brownmillerite Sr<sub>2</sub>Co<sub>2</sub>O<sub>5</sub> in Ima2 by vdW-DF2 -> lattice constant a 16.639 Å, lattice constant b 5.556 Å, lattice constant c 5.465 Å [measured: a = 5.47, b = 5.574, c = 15.745 Å (brownmillerite, on the paper's own axes)]